Computed values

Q: What does Boltzmann equation in r²SCAN+U give for BaCu3O4 [Cmmm] (remark: without scattering by spins)?
A: The κ_lat anisotropy ratio (max/min) at 300 K from BTE calculations using r2SCAN with a Hubbard U correction is 2.50, the smallest principal value of the lattice thermal conductivity tensor at 300 K from the Boltzmann transport equation with r²SCAN+U is 2.83 W/mK and the κl,avg at T = 300 K from r²SCAN+U is 5.55 W/mK.

Q: What does r²SCAN+rVV10, from the optical spectrum give for La5In2Te2 [Cmce]?
A: The free-carrier plasma energy is 1.37 eV.

Task: estimate the DFT-r2SCAN result for HoIn2 [Cmmm].
Answer: elastic shear modulus 40 GPa and E 99 GPa

Task: estimate the DFT-r2SCAN result for La2RhAu(0 0 1) [P21/m].
Answer: γ_surf 0.91 J/m²

Task: estimate the DFT-r2SCAN result for Sr4Nb5O15 [C2/m].
Answer: average volume per atom 13.4 Å3/atom

Q: What does HSE06+D3 give for ruarsite (RuAsS) [P21/c]?
A: The enthalpy of formation is -0.76 eV/atom.

Q: What does DFT-HSE06 give for WSeS [P-3m1]?
A: The calculated band gap Eg is 1.46 eV.
In the lab, WSeS (P3m1) shows an optical gap of 1.89 eV (film, 1 layer, 4 K, reflectance contrast and photoluminescence).

Q: What does Boltzmann equation in r²SCAN give for Ba4P2O [P21/c] (temperature: 300)?
A: The average phonon linewidth-to-frequency ratio at 300 K from the Boltzmann transport equation with r2SCAN is 66.99 %.

Task: estimate the Boltzmann equation in PET-MAD, on a structure that the potential relaxed and DFT didn't result for InSb [F-43m] (temperature: 300, grain: 20).
Answer: MLIP-BTE fraction of phonon thermal conductivity arising from intermode tunneling at 300 K 1.17 %, proportion of heat-carrying phonon scattering due to 4-phonon interactions at 300 K (Peierls-Boltzmann equation, machine-learning force field) 20.1 %, Λ at κ_cum/κL = 0.5 (MLP-based phonon BTE, 300 K) 295.0 nm, a-axis lattice thermal conductivity at 300 K (BTE, machine-learned potential) 16.47 W/mK, κL along b at 300 K (BTE, MLIP) 16.47 W/mK and κL,c(300 K) from MLIP + phonon BTE 16.47 W/mK
In experiments on it, the thermal conductivity is 0.17 W/(cm K) (cubic, 300 K) and the thermal conductivity is 0.17 W/(cm K) (273 K).

Q: What does DFT-r2SCAN give for Li2In5 [P4/mbm]?
A: The bulk modulus K is 39 GPa.

Q: What does r²SCAN+rVV10 give for Sc5Ga2Sb(1 1 2) [Cmcm]?
A: The γ_surf is 1.43 J/m².

Q: What does DFT-r2SCAN give for ScAu2 [I4/mmm]?
A: The enthalpy of formation is -0.87 eV/atom.
Experiment gives it a formation enthalpy of -250.2 kJ/mol (high-temperature direct synthesis calorimetry).

Task: estimate the r²SCAN+rVV10 result for Cd2InBi5 [Cm].
Answer: enthalpy of formation 0.10 eV/atom

Q: What does Boltzmann equation in r²SCAN give for Y2O2(O2) [C2/m]?
A: The relative coherence contribution to the lattice thermal conductivity at 300 K (r2SCAN) is 1.12 %, the ratio of κL in the most conductive direction to that in the least conductive at 300 K (Boltzmann transport, r²SCAN) is 1.21, the smallest principal value of the lattice thermal conductivity tensor at 300 K from the Boltzmann transport equation with r²SCAN is 15.47 W/mK, the mean fractional phonon linewidth ⟨Γ/ω⟩ at T = 300 K from r²SCAN is 1.2 % and the average lattice thermal conductivity at 300 K from the Boltzmann transport equation with r2SCAN is 17.48 W/mK.

Task: estimate the r²SCAN+U result for Mn2Ge3O8 [P4332].
Answer: average volume per atom 11.3 Å3/atom

Q: What does DFT-r2SCAN give for Sr2YNbO6 [P21/c]?
A: The κL along a at 300 K (BTE, r2SCAN) is 2.79 W/mK, the κL along b at 300 K (r2SCAN, phonon BTE) is 2.72 W/mK, the phonon thermal conductivity along the c axis at 300 K from r2SCAN Boltzmann transport calculations is 2.85 W/mK, the cutoff MFP giving half of the total lattice thermal conductivity at 300 K by the BTE with the r2SCAN meta-GGA is 24.0 nm, the mean κ_lat at 300 K with no phonon–isotope scattering (r2SCAN phonon BTE) is 2.84 W/mK and the r2SCAN BTE 4ph share of heat-carrying phonon scattering at T = 300 K is 11.0 %.

Q: What does DFT-r2SCAN give for Zr3Ga2N [P4132]?
A: The enthalpy of formation is -1.00 eV/atom.

Q: What does HSE06, on the structure from r²SCAN+U, of the electrons alone, at long wavelengths give for Ba3Fe2WO9 [P63mc]?
A: The birefringence δ is 0.005 and the index of refraction is 2.168.

Task: estimate the DFT-r2SCAN result for BaAu2SiSe4 [I222].
Answer: r2SCAN-calculated ε_inf 6.83

Task: estimate the DFT-r2SCAN result for Sc2Tc3Si4 [P21/c].
Answer: average volume per atom 14.9 Å3/atom

Task: estimate the DFT-r2SCAN result for Ti3RhC2(10-10) [P63/mmc].
Answer: work function φ 4.25 eV

Q: What does r²SCAN+rVV10 give for YZr2Sn [Fm-3m]?
A: The crystal density is 6.95 g/cm³, the ΔE vs. competing phases is 415 meV/atom, the cohesive energy (E_coh) is 5.06 eV/atom and the total DOS at the Fermi energy is 1.15 per eV per atom.

Task: estimate the phonons alone in r²SCAN, at 300 K result for LaPdIn2 [Cmcm].
Answer: electron mean free path λ at 300 K (r2SCAN, with any SOC correction) 2.7 nm and resistivity due to electron-phonon scattering at 300 K 78.12 uOhm cm

Q: What does DFT-r2SCAN give for La2SnO5 [Pnma] (temperature: 300)?
A: The phonon thermal conductivity along the c axis at 300 K from r2SCAN Boltzmann transport calculations is 3.15 W/mK.